formula  space group  case  expt.  theory  remark  result
SrIn  R-3m  initial structure: R-3m  -  PBEsol  -  formation energy -0.34 eV/atom
Co4RuNi  P-6m2  -  -  PBEsol  -  bulk modulus 251 GPa
HfSi  Cmmm  -  HfSi (Pnma): volume = 16.97 Å³/atom (diffraction)  PBEsol  -  volume 17.0 Å³/atom
NbMoWPt2Si6  P1  -  -  r²SCAN+SOC  doubtful: the average over energy may be far from the value at the Fermi level itself, and can even change the other way  density of states within about 0.4 eV of the Fermi level 0.433 states/eV per atom